Simulation summary

Formula & Space group & System & Theory & Calculated band gap [eV] & observed \\
\hline
β-NaFeO2-type magnesium silicon nitride & - & under 2 GPa pressure & HSE & 5.7 & MgSiN2 (Pna21) at ambient pressure: band gap 5.6 eV (X-ray emission and absorption) \\
RbBeP & P63/mmc & - & PBEsol+D3 & 0.7 & - \\
β-magnesium molybdate & - & +4.5% uniaxial deformation along [100], cell otherwise fixed & HSE & 5.3 & MgMoO4 (C2/m): optical gap 4.97 eV (the energy at which the edge's Urbach tails converge, from 100 to 500 K, by optical absorption, on a single crystal) \\
Ta2MoSe4Te2 & P3m1 & +1.5% (0001) biaxial strain & HSE & 0.0 & - \\
Cs3K2AuBi2 & R-3m & shear strain of +3.6% between the [0001] and [11-20] directions & HSE & 1.0 & - \\
MgCdZnHgTe4 & Pmm2 & - & DD-RSH-CAM & 1.6 & - \\
HfWZr2Si4 & Pmm2 & on the lattice of HfWTi2Si4 & optB88-vdW & 0.0 & - \\
Cd3Mg5S4Se4 & P3m1 & - & r²SCAN0 & 3.3 & - \\
SbInPAs & R3m & under 2 GPa pressure & rev-vdW-DF2 & 0.0 & - \\
C12H16CdN2O8 & C2/m & under 1.5 GPa pressure & DSH & 6.4 & - \\
BaRuN3 & C2/m & - & HSE & 0.7 & - \\
zinc-blende BeS & F-43m & +1% biaxial strain in the (001) plane & r²SCAN & 3.5 & unstrained BeS (F-43m): band gap 5.5 eV \\
PdPbS2Te & C2/m & - & HSE & 0.8 & - \\
MgTiN2 & I-42d & - & DD-RSH-CAM & 3.8 & - \\
Ba3HfZr2Sb6 & C2/m & - & r²SCAN+SOC & 0.0 & - \\
In2GaPBi2 & I-4m2 & fixed In2GaPSb2 cell & GGA-PBEsol & 0.0 & - \\